## titanium ruthenium oxide TiRuO$_{3}$ (space group R$\bar{3}$, no. 148)
HISS results
V/N: 10 Å³/atom

## cadmium mercury telluride Cd$_{4}$HgTe$_{5}$ (space group I$\bar{4}$, no. 82)
PET-OMAD-S (machine-learned potential) results
V/N: 34 Å³/atom

## Zn$_{4}$S$_{2}$SeTe (space group R3m, no. 160)
r²SCAN results
V/N: 22 Å³/atom

## zinc bismuth fluoride ZnBi$_{2}$F$_{8}$ (space group C2/m, no. 12)
WC results
V/N: 14 Å³/atom

## cadmium zinc oxide CdZn$_{4}$O$_{5}$ (space group R3m, no. 160)
HSE06 results
V/N: 13 Å³/atom

## W2SnS3Se3 (space group Cm), -0.8% biaxial strain in the (001) plane
r2SCAN+D3(BJ) results
V/N: 21 Å³/atom

## Y$_{3}$PdLiAg intermetallic (space group I4/mmm, no. 139)
HSE06 results
V/N: 24 Å³/atom

## magnesium lanthanum cobalt phosphide MgLaCo$_{2}$P$_{2}$ (space group P$\bar{3}$m1, no. 164)
HSEsol results
V/N: 15 Å³/atom

## potassium indium sulfide KInS (space group P2$_{1}$/m, no. 11)
r²SCAN results
V/N: 30 Å³/atom

## Ca$_{8}$N$_{2}$Sb$_{2}$TeSe (space group Amm2, no. 38)
GGA-PBEsol results
V/N: 25 Å³/atom

## In$_{4}$AlAs$_{4}$Sb (space group R3m, no. 160)
optB88-vdW results
V/N: 30 Å³/atom

## rubidium lead sulfide Rb$_{2}$Pb$_{2}$S$_{3}$ (space group C2/m, no. 12)
LDA results
V/N: 30 Å³/atom

## ZnCdSn2O6 (space group R3)
MACE-MPA-0 (machine-learned potential) results
V/N: 12 Å³/atom

## RhPdZnAl (space group P4mm), at 6 GPa
r²SCAN results
V/N: 13 Å³/atom

## Mg2Zn2STe2Se (space group Pm)
PET-OMAD-S (machine-learned potential) results
V/N: 26 Å³/atom

## Rb$_{4}$Au$_{4}$Se$_{2}$TeS (space group Imm2, no. 44)
MACE-MPA-0 (machine-learned potential) results
V/N: 35 Å³/atom

## Pt2Mo-type VNi$_{2}$, uniaxial strain ∥ [001]: +1%
PET-OMAD-S (machine-learned potential) results
V/N: 11 Å³/atom
experiment: unstrained VNi2 (Immm): volume = 11.57 Å³/atom (diffraction)

## zirconium titanium carbide ZrTi$_{2}$C (space group C2/m, no. 12)
GGA-PBEsol results
V/N: 15 Å³/atom

## Pd$_{2}$Au$_{2}$Zn intermetallic (space group I4/mmm, no. 139)
BEEF-vdW results
V/N: 17 Å³/atom

## LaSb2B2N (space group I4/mmm)
r²SCAN results
V/N: 19 Å³/atom

## zirconium titanium arsenide ZrTiAs (space group I4/mmm, no. 139), at a pressure of 15 GPa
AM05 results
V/N: 16 Å³/atom

## Lu$_{4}$PAsBiSb (space group P2/m, no. 10)
SOGGA results
V/N: 24 Å³/atom

## Ti$_{3}$NbCN$_{3}$ (space group P4mm, no. 99)
optB88-vdW results
V/N: 10 Å³/atom

## BeZn2S2Te (space group Imm2)
BEEF-vdW results
V/N: 21 Å³/atom